fcc Co / DFT (PBEsol) / lattice parameter a: 3.465 Å / mass per unit volume: 9.407 g/cm3 / average nearest-neighbor distance ⟨dNN⟩: 2.450 Å; vs experiment: a = 3.54 Å, density 8.7 g/cm³ (β, 293 K)
In2Ga3AlAs6 (P1), +1.2% biaxial strain in the (001) plane / DFT (r2SCAN) / lattice parameter a: 4.143 Å / b lattice parameter: 6.720 Å / c-axis lattice parameter: 10.98 Å / mass per unit volume: 5.063 g/cm3 / average nearest-neighbor distance ⟨dNN⟩: 2.495 Å / minimum first-shell distance around Ga: 2.457 Å
Pb4S5Sb2Te2 (R-3m), -2.4% [1-100] uniaxial strain / r2SCAN+rVV10 / lattice parameter a: 4.117 Å / c-axis lattice parameter: 71.91 Å / mass per unit volume: 6.917 g/cm3 / average nearest-neighbor distance ⟨dNN⟩: 2.938 Å / minimum first-shell distance around Sb: 2.908 Å / largest Sb–ligand distance in the first coordination shell: 2.966 Å
B3InN4 (Imm2), 3 GPa / rev-vdW-DF2 / lattice parameter a: 2.684 Å / b lattice parameter: 11.65 Å / c-axis lattice parameter: 5.127 Å / mass per unit volume: 4.210 g/cm3 / average nearest-neighbor distance ⟨dNN⟩: 1.526 Å / average distance from the In site to its 3 nearest neighbors: 1.887 Å
GeO6Si2 (C2), +1.5% [100] uniaxial strain / DFT (PBE) / lattice parameter a: 8.943 Å / b lattice parameter: 4.994 Å / c-axis lattice parameter: 5.557 Å / mass per unit volume: 3.008 g/cm3 / average nearest-neighbor distance ⟨dNN⟩: 1.645 Å
W4VN5 (I4/m), at 4.5 GPa / DFT (PBEsol) / lattice parameter a: 6.817 Å / c-axis lattice parameter: 4.214 Å / mass per unit volume: 14.52 g/cm3 / average nearest-neighbor distance ⟨dNN⟩: 2.092 Å / minimum first-shell distance around W: 2.128 Å / largest W–ligand distance in the first coordination shell: 2.299 Å
BiO6Sr2Ta (P4/mmm) / DFT (PBE) / lattice parameter a: 4.277 Å / c-axis lattice parameter: 8.563 Å / mass per unit volume: 7.011 g/cm3 / average nearest-neighbor distance ⟨dNN⟩: 2.248 Å / minimum first-shell distance around Bi: 2.138 Å / largest Bi–ligand distance in the first coordination shell: 2.351 Å
NiPt3Si4 (Pm), under biaxial strain of +1% in the (100) plane / DFT (PBE) / lattice parameter a: 5.455 Å / b lattice parameter: 3.605 Å / c-axis lattice parameter: 6.007 Å / mass per unit volume: 10.63 g/cm3 / average nearest-neighbor distance ⟨dNN⟩: 2.398 Å / minimum first-shell distance around Ni: 2.377 Å
C4Ta2TiV (C2/m), -2.4% [010] uniaxial strain / DFT (PBEsol) / lattice parameter a: 10.20 Å / b lattice parameter: 3.004 Å / c-axis lattice parameter: 5.355 Å / mass per unit volume: 10.47 g/cm3 / average nearest-neighbor distance ⟨dNN⟩: 2.137 Å / minimum first-shell distance around Ta: 2.176 Å
β-InSe, under biaxial strain of +0.8% in the (0001) plane / PBE+D3(BJ) / lattice parameter a: 4.065 Å / c-axis lattice parameter: 16.68 Å / mass per unit volume: 5.390 g/cm3 / average nearest-neighbor distance ⟨dNN⟩: 2.669 Å / minimum first-shell distance around Se: 2.669 Å / largest Se–ligand distance in the first coordination shell: 2.669 Å; vs experiment: unstrained InSe (hexagonal, P63/mmc): density 5.55 g/cm³; unstrained InSe (β, P63/mmc): a = 4, c = 16.62 Å (exfoliated flakes, X-ray diffraction)
CdMgO6Zn4 (Cm) / DFT (r2SCAN) / lattice parameter a: 17.09 Å / b lattice parameter: 3.273 Å / c-axis lattice parameter: 5.709 Å / mass per unit volume: 5.453 g/cm3 / average nearest-neighbor distance ⟨dNN⟩: 1.980 Å / β (conventional cell): 109.5 °
LaNi4Sn2 (I4/mcm) / DFT (PBE) / lattice parameter a: 7.743 Å / c-axis lattice parameter: 7.960 Å